Simulation summary

| formula | symmetry | case | method | remark | result | experiment |
|---|---|---|---|---|---|---|
| ordered Mg0.75Zn0.25O | Pm-3m | uniaxial [111] strain of -1.5% | r²SCAN | - | energy relative to the unstrained structure 2.287 meV per atom; uniaxial stress (+ tensile, − compressive) -4.974 GPa | - |
| Y3Sb2Se | P-3m1 | - | HSE | doubtful: the k-mesh, or the interpolation on it, may be too coarse | D(E) averaged from about 0.2 eV below to about 0.2 eV above EF 0.273 states/eV per atom | - |
| GaSnNaF6 | P3 | with the lattice vectors of InSnGaF6 | rVV10 | without LO-TO splitting | highest optical phonon frequency at Γ 473 1/cm | - |
| MgZn3Zr4Rh4 | I4mm | -1.6% uniaxial strain along [001] | HSE12s | - | theoretical bandgap energy 0.0 eV | - |
| Ca3BAsO3 | P6_3/mmc | - | GGA-PBEsol | - | K0 68 GPa | - |
| SnHgK2SSe3 | Cm | - | v2-sregTM | - | electron effective mass 0.21 mₑ | - |
| Y2ZnAlC | P4/mmm | - | TPSS | - | D(E) averaged from about 0.2 eV below to about 0.2 eV above EF 0.660 states/eV per atom | - |
| CuNiTi4 | P4/mmm | - | EAM (force field) | doubtful: it relaxed to a cell whose proportions differ from the given one's by over 8%; without LO-TO splitting | highest optical phonon frequency at Γ 275 1/cm | - |
| Rh2CuPb | Fm-3m | - | LDA+SOC | - | average volume per atom 15 Å^3/atom | - |
| ScMoSnN | P-6m2 | - | r²SCAN | - | 300 K lattice-scattering resistivity in the basal plane 23.18 μΩ·cm; c-axis ρe-ph at room temperature 877.8 μΩ·cm; total EPC strength λ 0.577; electron MFP at room temperature 7.231 nm | - |
| PbCaTe2 | P4/mmm | - | vdW-DF3-opt2 | - | hole effective mass (harmonic mean over directions) 0.128 mₑ | - |
| HfNbC | R3m | - | GGA-PBEsol | - | E_f -0.6 eV atom⁻¹ | - |
| CrMoV2 | F-43m | ε_biax = -1.5% in the (001) plane | r²SCAN | without LO-TO splitting | highest optical phonon frequency at Γ 325 1/cm | - |
| beta-cristobalite SiO2 | I-42d | - | r²SCAN | - | average volume per atom 15 Å^3/atom | SiO2 (P3221): volume 12.58 Å³/atom (298 K, diffraction) |
| Pb2GeS2Se | I4/mmm | - | GGA-PBEsol | - | C33 136.0 GPa; C44 12.44 GPa; ν_VRH 0.289; aggregate compressional wave velocity VP 3.669 km/s; isotropic aggregate VS 1.998 km/s; Debye temperature derived from elastic moduli 229.0 K | - |
| Sn2CuAuPd | P3m1 | - | r²SCAN+SOC | - | E_f -0.2 eV atom⁻¹ | - |